Formula  Space group  Case  Functional  Remark  Result  measured
Hf2NbTl  Cmcm  -  GGA-PBEsol  -  mean atomic volume 20.2 Å^3/atom  -
Zr3ReAl3Si2  P-62m, No. 189  +1% uniaxial strain along [0001]  GGA-PBEsol  -  mean density of states in a window of roughly ±0.2 eV centred on E_F 0.553 states/eV per atom; strain-induced change in total energy 0.901 meV atom⁻¹; σ (uniaxial, tension positive) 1.796 GPa  -
LiPbBr3  Pm-3m, No. 221  -  GW (G0W0 from r2SCAN)  -  calculated minimum direct band gap 2.829 eV  -
Ti2PtS6  P-3m1, No. 164  on the lattice of Hf2PtS6  r2SCAN+D3(BJ)  -  ⟨d_NN⟩ 2.444 angstrom; average distance from the Ti site to its 6 nearest neighbors 2.466 angstrom  -
SrCa3Po4  Pm-3m, No. 221  -  HSE06 hybrid DFT  -  formation energy -1.60 eV atom⁻¹  -
CoN  F-43m  -  BLYP  -  mean density of states in a window of roughly ±0.2 eV centred on E_F 0.785 states/eV per atom; mean Fermi speed 4.672 10⁵ m/s  -
RhCo5  P-62m  -  WC  -  mean density of states in a window of roughly ±0.2 eV centred on E_F 0.992 states/eV per atom; spin polarization P close to the Fermi level -40.82 %; maximum atom-resolved spin moment 1.770 μ_B  -
Hf2SnS4Se2  P3m1, No. 156  -  SevenNet-l3i5+D3(BJ) (machine-learned potential)  without LO-TO splitting  ω_max(Γ) 327 cm-1  -
CsPbCO3H  P-6m2  -  GLLB-SC  -  directionally averaged hole effective mass (harmonic mean) 0.303 mₑ  -
Ta6HgAu  P4/mmm, No. 123  -  r2SCAN meta-GGA  -  density ρ 16.95 g/cm^3; ⟨d_NN⟩ 2.848 angstrom; lattice parameter a 3.387 angstrom; lattice parameter c 25.33 angstrom; average distance from the Hg site to its 14 nearest neighbors 3.115 angstrom  -
Ag4Pb  R-3m  -  WC  -  mean density of states in a window of roughly ±0.2 eV centred on E_F 0.281 states/eV per atom  -
BaNi2Ge  P63/mmc  -  SevenNet-l3i5 (machine-learned potential)  -  compression modulus 70 GPa  -
Ga3NBi2  P4/mmm, No. 123  -  HSE06 hybrid DFT  without LO-TO splitting  ω_max(Γ) 255 cm-1  -
Fe3Si2  R-3m, No. 166  -  OFR2  -  total magnetic moment per atom 0.98 μB/atom  -
MnAg5Al  P4/mmm  -  HSE12  -  mean atomic volume 18.5 Å^3/atom  -
CaPdInGe  R3m  -  r2SCAN meta-GGA  -  density ρ 5.933 g/cm^3; ⟨d_NN⟩ 2.721 angstrom; lattice parameter a 4.457 angstrom; lattice parameter c 16.30 angstrom; average distance from the In site to its 3 nearest neighbors 2.653 angstrom  -
Mo4Ru6CoNi  Cm, No. 8  +0.75% uniaxial strain along [001]  PET-OMAD-S (machine-learned potential)  -  strain-induced change in total energy 0.547 meV atom⁻¹; σ (uniaxial, tension positive) 1.759 GPa  -
Al5MoRh4  P4/mmm, No. 123  -  r2SCAN meta-GGA  -  mean density of states in a window of roughly ±0.2 eV centred on E_F 0.392 states/eV per atom; spin polarization P close to the Fermi level 22.13 %; shear modulus (VRH average) 101.1 GPa; Hill Young's modulus E_H 260.7 GPa; elastic constant C11 319.5 GPa; elastic constant C12 146.4 GPa  -
Hf2PtGe  P21/m, No. 11  +1.5% biaxial strain in the (001) plane, other dimensions held  GGA-PBEsol  -  mean density of states in a window of roughly ±0.2 eV centred on E_F 0.663 states/eV per atom; strain-induced change in total energy 9.599 meV atom⁻¹; avg. in-plane stress (+ = tension) 5.296 GPa  -
ZrGaAl2  P4/mmm, No. 123  -  GGA-PBEsol  -  lowest Γ-point phonon frequency excluding acoustic modes (imaginary reported as negative) 131.0 cm-1  -
Hf3Ta2N5  C2/m  -  GGA-PBEsol  -  mean density of states in a window of roughly ±0.2 eV centred on E_F 0.313 states/eV per atom  -
MgCdMo2O8  P2, No. 3  -  GGA-PBEsol  -  mean atomic volume 11.7 Å^3/atom  -
Al2GaP2As  I4mm, No. 107  +1% biaxial strain in the (110) plane  GGA-PBEsol  -  mean density of states in a window of roughly ±0.2 eV centred on E_F 0.432 states/eV per atom; strain-induced change in total energy 2.158 meV atom⁻¹; avg. in-plane stress (+ = tension) 2.035 GPa  -
C3H6N8  P-1, No. 2  at 3 GPa  rVV10  -  mean atomic volume 7.7 Å^3/atom  C3H6N8 (P-1) at ambient pressure: volume = 8.57 Å³/atom (150 K, diffraction)